Simulation summary

At the LDA level, Ba₂RuTaO₆ (P4/mmm) (+3.6% equibiaxial strain in (001)) shows a net spin moment of 0.12 μB per atom.
According to TPSS, Cu₂IrGa (Fm3̄m) (P = 5 GPa) has a density of states N(E) averaged over approximately EF ± 0.2 eV of 0.432 states/eV per atom and a Fermi velocity averaged over the Fermi surface of 7.031 10⁵ m/s.
Experiment gives PtSe2 (P-3m1) a plasma energy of 1.09 eV (in the basal plane, 10 K, Drude-Lorentz fit to infrared conductivity). According to PBE+D3(BJ), 1T-PtSe2 (P-3m1) (remark: doubtful) has a ħω_p (directional average) of 2.937 eV.
According to HSE06@PBE, GaBNAs (P6̄m2) has a calculated energy band gap of 1.09 eV.
According to r²SCAN+rVV10, HoOs₂Ge₂ (I4/mmm) has a density of states N(E) averaged over approximately EF ± 0.2 eV of 0.972 states/eV per atom, a spin polarization near EF of -38.60 % and a maximum atom-resolved spin moment of 3.921 μB.
According to SevenNet-l3i5 (machine-learned potential), Sr₂SbH (P4/mmm) has an average volume per atom of 31.5 A^3/atom.
At the GGA-PBE level, Sn3C2Ge (P3m1) (at 6 GPa) shows a density of states N(E) averaged over approximately EF ± 0.4 eV of 0.190 states/eV per atom.
According to rev-vdW-DF2, Ge₂Al₂Te₅ (P3̄m1) (biaxially strained by +2.4% in the (0001) plane, cell otherwise fixed) (remark: doubtful) has a density of states N(E) averaged over approximately EF ± 0.2 eV of 0.097 states/eV per atom.
According to rev-vdW-DF2, ScBN2 (Amm2) has a calculated density of 3.548 g cm⁻³, a mean distance to the closest neighbouring atom of 1.601 Å, an a-axis lattice constant of 13.73 Å, a b of 5.003 Å, a c of 4.566 Å and an average of the 3 shortest interatomic distances from the Sc site of 2.115 Å.
According to r²SCAN, VSnS₄ (P3m1) (-1.5% equibiaxial strain in (0001)) has a calculated energy band gap of 0.00 eV.
According to GGA-PBEsol, MnCoPd₃Pt₃ (Pmm2) has a density of states N(E) averaged over approximately EF ± 0.2 eV of 1.247 states/eV per atom, a spin polarization near EF of -39.11 % and a maximum atom-resolved spin moment of 3.858 μB.
According to PBE0@PBE, α-CaAlF₅ ([001]–[010] shear strain: +4.5%) has a calculated minimum direct band gap of 10.17 eV.
When WS2 (layered van der Waals crystal, P63/mmc) is measured, the band gap is 1.4 eV (300 K, ionic liquid-gated ambipolar transistor transfer curves). At the PBE+D3(BJ) level, WS₂ (P6₃/mmc) (+2% equibiaxial strain in (0001)) shows a calculated energy band gap of 0.83 eV.
According to GGA-PBEsol, Al₂AsSb (P4/mmm) (in the Al₂PSb lattice) has a bulk elastic modulus of 95 GPa.
According to GGA-PBEsol, Nb₂CSi (Pmmn) (P = 12 GPa) has a density of states N(E) averaged over approximately EF ± 0.2 eV of 0.572 states/eV per atom.
According to PW91, a free-standing 2D crystal of WMoO₆ (uniaxial strain of +2.4% parallel to the shortest primitive vector) (remark: doubtful) has an EA of 7.09 eV.
At the WC level, Co₃PdSi₄ (R3) (-2% equibiaxial strain in (101̄0)) shows a density of states N(E) averaged over approximately EF ± 0.2 eV of 0.412 states/eV per atom, an E_strain of 10.65 meV per atom and a mean in-plane stress σ∥ (positive = tensile) of -7.800 GPa.
At the optB88-vdW level, Pb4S2SeTe (P2/m) shows a calculated energy band gap of 0.43 eV.
At the GGA-PBEsol level, Li₂RbBiI₆ (Fm3̄m) (remark: doubtful) shows an orientationally averaged effective hole mass (harmonic average) of 1.378 m_0.
At the LDA level, hcp Os (+1.5% equibiaxial strain in (0001)) shows a density of states N(E) averaged over approximately EF ± 0.2 eV of 0.588 states/eV per atom and a Fermi velocity averaged over the Fermi surface of 7.807 10⁵ m/s.
Experimentally, S (orthorhombic, Fddd) has a bulk modulus of 7.7 GPa. According to PET-MAD-S 1.6 (machine-learned potential), S (P3121) has a bulk elastic modulus of 10 GPa.
Measurements on unstrained MnS (alabandite, Fm-3m) find a density of 4.05 g/cm³ (calculated from X-ray cell). According to GGA-PBE, α-MnS (Fm-3m) (-1.2% biaxial strain in the (001) plane) (remark: not the ground state) has a calculated density of 4.431 g cm⁻³, a mean distance to the closest neighbouring atom of 2.521 Å, a d_min(Mn–first shell) of 2.521 Å, a distance from manganese to the furthest atom in its first coordination sphere of 2.566 Å and an ε⊥ (normal to the (001) plane) of 0.574 %.
According to LDA, In₅GaN₆ (P3m1) (ε_[0001] = -1%, uniaxial) has an average volume per atom of 14.5 A^3/atom.
At the GGA-PBE level, ZrRh₃B₂ (P6/mmm) shows a density of states N(E) averaged over approximately EF ± 0.2 eV of 0.399 states/eV per atom.
According to PET-OMat-S+D3(BJ) (machine-learned potential), In₃GaSe₃S (P3m1) has an arithmetic mean of the Voigt and Reuss shear moduli of 16.49 GPa, an aggregate Young's modulus Y (VRH) of 41.81 GPa, an elastic stiffness c11 of 75.08 GPa, an elastic stiffness c12 of 25.17 GPa, an elastic stiffness c13 of 12.58 GPa and an elastic stiffness c33 of 38.62 GPa.
At the RPBE level, PtPd2NiGe4 (Pm) (-1.5% biaxial strain in the (001) plane) shows a density of states N(E) averaged over approximately EF ± 0.2 eV of 0.346 states/eV per atom.
At the GGA-PBEsol level, MgZnSn₂O₆ (Cm) shows an average volume per atom of 12.1 A^3/atom.
At the PET-OMAD-S (machine-learned potential) level, InGaSTe (Pmn21) (-1.5% uniaxial strain along [100]) shows an E_strain of 0.871 meV per atom and a σ_uniaxial (tensile > 0) of -0.744 GPa.
At the GGA-PBEsol level, GeSi₂ (C2/m) (ε_[100] = +2.4%, uniaxial) shows an average volume per atom of 21.3 A^3/atom.
According to GGA-PBEsol, GeSi₃O₈ (C2/m) (-1% equibiaxial strain in (100)) has an average volume per atom of 8.2 A^3/atom.
According to GGA-PBE, Co₃NiSi₈ (R3̄m) (ε_[11̄00] = -3%, uniaxial) has an average volume per atom of 12.8 A^3/atom.
In experiments on unstrained Ba2TiSi2O8 (P4bm), the volume is 14.57 Å³/atom (diffraction). At the rigid-ion Morse (force field) level, fresnoite (Ba₂TiSi₂O₈) (+4.5% equibiaxial strain in (001)) shows an average volume per atom of 14.8 A^3/atom.